DFT results

With r2SCAN meta-GGA, we obtain for Li2MgNi3H9 (P-3m1) (+1.5% biaxial strain in the (0001) plane) an a-axis lattice constant of 4.662 Å, a c-axis lattice parameter of 5.550 Å, a mass per unit volume of 3.550 g cm⁻³, a mean nearest-neighbor separation of 1.752 Å, a shortest bond length from Li to its first coordination sphere of 2.218 Å and a longest Li bond length in the first coordination shell of 2.357 Å. With r²SCAN+D3(BJ), we obtain for monoclinic C14H10N4S4 (No. 12) (uniaxially strained by -1.2% along [001]) an a-axis lattice constant of 27.59 Å, a b-axis lattice constant of 3.247 Å, a c-axis lattice parameter of 7.842 Å, a mass per unit volume of 1.740 g cm⁻³, a mean nearest-neighbor separation of 1.203 Å and a shortest bond length from H to its first coordination sphere of 1.022 Å. Calculations on cubic zinc peroxide (No. 205) (uniaxially strained by +1.5% along [111]) with HSE06 hybrid DFT yield an a-axis lattice constant of 4.906 Å, a mass per unit volume of 5.478 g cm⁻³, a mean nearest-neighbor separation of 1.678 Å, a shortest bond length from Zn to its first coordination sphere of 2.111 Å, a longest Zn bond length in the first coordination shell of 2.121 Å and a mean transverse normal strain of -0.453 %. As measured, unstrained ZnO2 (cubic, Pa-3) has a = 4.871 Å (X-ray diffraction) and a density of 5.6 g/cm³ (X-ray density, Z = 4). With r2SCAN meta-GGA, we obtain for monoclinic AgAsSe (No. 11) an a-axis lattice constant of 4.112 Å, a b-axis lattice constant of 3.872 Å, a c-axis lattice parameter of 8.160 Å, a mass per unit volume of 6.728 g cm⁻³, a mean nearest-neighbor separation of 2.550 Å and a lattice parameter β (conventional cell) of 96.01 °. Calculations on rhombohedral ZrTiSe2H2Br2 (No. 160) ((0001) plane strained biaxially by -2.25%) with HSE06+D3 yield an a-axis lattice constant of 3.399 Å, a c-axis lattice parameter of 41.50 Å, a mass per unit volume of 5.504 g cm⁻³, a mean nearest-neighbor separation of 2.304 Å, a shortest bond length from Se to its first coordination sphere of 2.562 Å and a longest Se bond length in the first coordination shell of 2.695 Å. Calculations on Sc3Sb2Te (P63/mmc) (-1% uniaxial strain along [1-100]) with r2SCAN meta-GGA yield an a-axis lattice constant of 4.145 Å, a c-axis lattice parameter of 20.46 Å, a mass per unit volume of 5.487 g cm⁻³, a mean nearest-neighbor separation of 2.907 Å, a shortest bond length from Te to its first coordination sphere of 3.016 Å and a longest Te bond length in the first coordination shell of 3.027 Å. With r2SCAN meta-GGA, we obtain for monoclinic ordered Y2Se0.5Te2.5 (No. 12) an a-axis lattice constant of 18.82 Å, a b-axis lattice constant of 4.306 Å, a c-axis lattice parameter of 8.680 Å, a mass per unit volume of 5.218 g cm⁻³, a mean nearest-neighbor separation of 2.997 Å and a lattice parameter β (conventional cell) of 104.0 °. With r2SCAN meta-GGA, we obtain for dhcp aluminum (No. 194) an a-axis lattice constant of 2.818 Å, a c-axis lattice parameter of 9.262 Å, a mass per unit volume of 2.813 g cm⁻³, a mean nearest-neighbor separation of 2.818 Å, a shortest bond length from Al to its first coordination sphere of 2.818 Å and a longest Al bond length in the first coordination shell of 2.830 Å. Measurements on Al (Fm-3m) find a density of 2.699 g/cm³ (nominal density). Calculations on monoclinic ordered Ga0.8Al0.2Sb (No. 8) (uniaxially strained by +0.75% along [0001]) with r2SCAN meta-GGA yield an a-axis lattice constant of 7.520 Å, a b-axis lattice constant of 4.341 Å, a c-axis lattice parameter of 18.02 Å, a mass per unit volume of 5.213 g cm⁻³, a mean nearest-neighbor separation of 2.662 Å and a shortest bond length from Ga to its first coordination sphere of 2.661 Å. Calculations on orthorhombic In5GaSb6 (No. 21) ((010) plane strained biaxially by +3%) with r2SCAN meta-GGA yield an a-axis lattice constant of 6.681 Å, a b-axis lattice constant of 18.84 Å, a c-axis lattice parameter of 6.685 Å, a mass per unit volume of 5.424 g cm⁻³, a mean nearest-neighbor separation of 2.799 Å and a shortest bond length from Sb to its first coordination sphere of 2.717 Å. Calculations on tetragonal MnFePtNi9 (No. 99) with DFT (PBEsol) yield an a-axis lattice constant of 3.537 Å, a c-axis lattice parameter of 10.59 Å, a mass per unit volume of 10.45 g cm⁻³ and a mean nearest-neighbor separation of 2.470 Å. Calculations on monoclinic V7Mo2 (No. 12) with r2SCAN meta-GGA yield an a-axis lattice constant of 9.513 Å, a b-axis lattice constant of 3.028 Å, a c-axis lattice parameter of 9.072 Å, a mass per unit volume of 7.333 g cm⁻³, a mean nearest-neighbor separation of 2.591 Å and a lattice parameter β (conventional cell) of 108.1 °. Calculations on orthorhombic ZnGaF5 (No. 71) (uniaxially strained by -3% along [100]) with HSE06 hybrid DFT yield an a-axis lattice constant of 3.600 Å, a b-axis lattice constant of 6.399 Å, a c-axis lattice parameter of 7.603 Å, a mass per unit volume of 4.362 g cm⁻³, a mean nearest-neighbor separation of 1.875 Å and a shortest bond length from F to its first coordination sphere of 1.800 Å. Calculations on Cu2InAlO4 (P2/m) (+0.5% biaxial strain in the (100) plane) with r2SCAN meta-GGA yield an a-axis lattice constant of 5.396 Å, a b-axis lattice constant of 3.074 Å, a c-axis lattice parameter of 6.018 Å, a mass per unit volume of 5.840 g cm⁻³, a mean nearest-neighbor separation of 1.894 Å and a shortest bond length from O to its first coordination sphere of 1.845 Å. With r2SCAN meta-GGA, we obtain for orthorhombic V2MoSn (No. 40) ((010) plane strained biaxially by +0.75%) an a-axis lattice constant of 5.018 Å, a b-axis lattice constant of 6.988 Å, a c-axis lattice parameter of 7.138 Å, a mass per unit volume of 8.400 g cm⁻³, a mean nearest-neighbor separation of 2.550 Å and a shortest bond length from Sn to its first coordination sphere of 2.755 Å. Calculations on monoclinic TiSn3SSe7 (No. 6) ((001) plane strained biaxially by -1.6%) with r²SCAN+D3(BJ) yield an a-axis lattice constant of 6.440 Å, a b-axis lattice constant of 3.689 Å, a c-axis lattice parameter of 12.40 Å, a mass per unit volume of 5.575 g cm⁻³, a mean nearest-neighbor separation of 2.608 Å and a shortest bond length from Ti to its first coordination sphere of 2.404 Å. With HSE06+D3, we obtain for monoclinic C10H8I2N2Pt (No. 15) (at 0.5 GPa) an a-axis lattice constant of 17.31 Å, a b-axis lattice constant of 9.748 Å, a c-axis lattice parameter of 7.446 Å, a mass per unit volume of 3.440 g cm⁻³, a mean nearest-neighbor separation of 1.300 Å and a shortest bond length from C to its first coordination sphere of 1.081 Å. Calculations on monoclinic AuZn5 (No. 11) with r2SCAN meta-GGA yield an a-axis lattice constant of 3.923 Å, a b-axis lattice constant of 8.008 Å, a c-axis lattice parameter of 5.742 Å, a mass per unit volume of 9.702 g cm⁻³, a mean nearest-neighbor separation of 2.634 Å and a lattice parameter β (conventional cell) of 96.16 °. Calculations on trigonal Ag2InGaO4 (No. 164) with r2SCAN meta-GGA yield an a-axis lattice constant of 3.134 Å, a c-axis lattice parameter of 12.59 Å, a mass per unit volume of 7.200 g cm⁻³ and a mean nearest-neighbor separation of 2.079 Å. With r²SCAN+D3(BJ), we obtain for monoclinic ordered GaSe0.5S0.5 (No. 11) an a-axis lattice constant of 6.360 Å, a b-axis lattice constant of 3.676 Å, a c-axis lattice parameter of 8.196 Å, a mass per unit volume of 4.504 g cm⁻³, a mean nearest-neighbor separation of 2.365 Å and a lattice parameter β (conventional cell) of 105.4 °. Calculations on monoclinic tantalum ditelluride (No. 12) with r²SCAN+D3(BJ) yield an a-axis lattice constant of 14.82 Å, a b-axis lattice constant of 3.660 Å, a c-axis lattice parameter of 9.446 Å, a mass per unit volume of 9.100 g cm⁻³, a mean nearest-neighbor separation of 2.736 Å and a lattice parameter β (conventional cell) of 111.2 °. In the lab, it shows a = 14.76, b = 3.63, c = 9.32 Å (X-ray diffraction at room temperature, on the paper's own axes) and a density of 9.4 g/cm³ (monoclinic, 298 K). With HSE06 hybrid DFT, we obtain for K5AgO2Se (P4/mmm) (-1% uniaxial strain along [001]) an a-axis lattice constant of 5.294 Å, a c-axis lattice parameter of 9.176 Å, a mass per unit volume of 2.675 g cm⁻³, a mean nearest-neighbor separation of 2.527 Å, a shortest bond length from O to its first coordination sphere of 2.005 Å and a longest O bond length in the first coordination shell of 2.005 Å. With r²SCAN+D3(BJ), we obtain for monoclinic PtNb2S4Se2 (No. 12) ((010) plane strained biaxially by -1.2%) an a-axis lattice constant of 12.03 Å, a b-axis lattice constant of 3.318 Å, a c-axis lattice parameter of 9.817 Å, a mass per unit volume of 6.239 g cm⁻³, a mean nearest-neighbor separation of 2.419 Å and a shortest bond length from S to its first coordination sphere of 2.315 Å. Calculations on monoclinic Cd3S2Te (No. 8) ((001) plane strained biaxially by +3%) with HSE06 hybrid DFT yield an a-axis lattice constant of 7.705 Å, a b-axis lattice constant of 13.36 Å, a c-axis lattice parameter of 7.357 Å, a mass per unit volume of 4.950 g cm⁻³, a mean nearest-neighbor separation of 2.621 Å and a shortest bond length from S to its first coordination sphere of 2.557 Å. With HSE06+D3, we obtain for monoclinic C20H18 (No. 5) an a-axis lattice constant of 11.96 Å, a b-axis lattice constant of 4.568 Å, a c-axis lattice parameter of 13.36 Å, a mass per unit volume of 1.261 g cm⁻³, a mean nearest-neighbor separation of 1.116 Å and a lattice parameter β (conventional cell) of 111.2 °. Experimentally, C20H18 (C2) has a = 12.057, b = 4.742, c = 13.08 Å (single crystal, 130 K, single-crystal X-ray diffraction, on the paper's own axes). With HSE06+D3, we obtain for SiBr3At (Pmn21) an a-axis lattice constant of 8.667 Å, a b-axis lattice constant of 7.199 Å, a c-axis lattice parameter of 6.714 Å, a mass per unit volume of 3.788 g cm⁻³ and a mean nearest-neighbor separation of 2.261 Å. Calculations on orthorhombic PbZn2O3 (No. 71) (at 5 GPa) with HSE06 hybrid DFT yield an a-axis lattice constant of 3.324 Å, a b-axis lattice constant of 4.214 Å, a c-axis lattice parameter of 10.46 Å, a mass per unit volume of 8.751 g cm⁻³, a mean nearest-neighbor separation of 2.105 Å and a shortest bond length from Zn to its first coordination sphere of 1.966 Å. Calculations on trigonal LaYCu2Si2 (No. 164) with DFT (PBEsol) yield an a-axis lattice constant of 4.143 Å, a c-axis lattice parameter of 7.777 Å, a mass per unit volume of 5.904 g cm⁻³ and a mean nearest-neighbor separation of 2.618 Å. Calculations on tetragonal NpAsS (No. 129) ((001) plane strained biaxially by +0.5%) with DFT (PBEsol) yield an a-axis lattice constant of 3.816 Å, a c-axis lattice parameter of 7.918 Å, a mass per unit volume of 9.909 g cm⁻³, a mean nearest-neighbor separation of 2.720 Å, a shortest bond length from S to its first coordination sphere of 2.731 Å and a longest S bond length in the first coordination shell of 2.749 Å. Experimentally, unstrained NpAsS (ZrSiS type, P4/nmm) has a = 3.883, c = 8.344 Å. With r2SCAN meta-GGA, we obtain for BaNi3 (R-3m) (-1.5% biaxial strain in the (0001) plane) an a-axis lattice constant of 4.025 Å, a c-axis lattice parameter of 16.01 Å, a mass per unit volume of 6.951 g cm⁻³, a mean nearest-neighbor separation of 2.480 Å, a shortest bond length from Ni to its first coordination sphere of 2.336 Å and a longest Ni bond length in the first coordination shell of 2.374 Å. Calculations on orthorhombic Ba4AgGaO6 (No. 63) (at 20 GPa) with r2SCAN meta-GGA yield an a-axis lattice constant of 12.92 Å, a b-axis lattice constant of 5.374 Å, a c-axis lattice parameter of 10.41 Å, a mass per unit volume of 7.561 g cm⁻³, a mean nearest-neighbor separation of 2.134 Å and a Ga-site bond length averaged over the 4 nearest neighbours of 1.879 Å. Calculations on tetragonal TaSbRh6 (No. 123) (uniaxially strained by -3.6% along [110]) with r2SCAN meta-GGA yield an a-axis lattice constant of 3.831 Å, a c-axis lattice parameter of 7.932 Å, a mass per unit volume of 13.14 g cm⁻³, a mean nearest-neighbor separation of 2.654 Å, a shortest bond length from Rh to its first coordination sphere of 2.654 Å and a longest Rh bond length in the first coordination shell of 2.808 Å.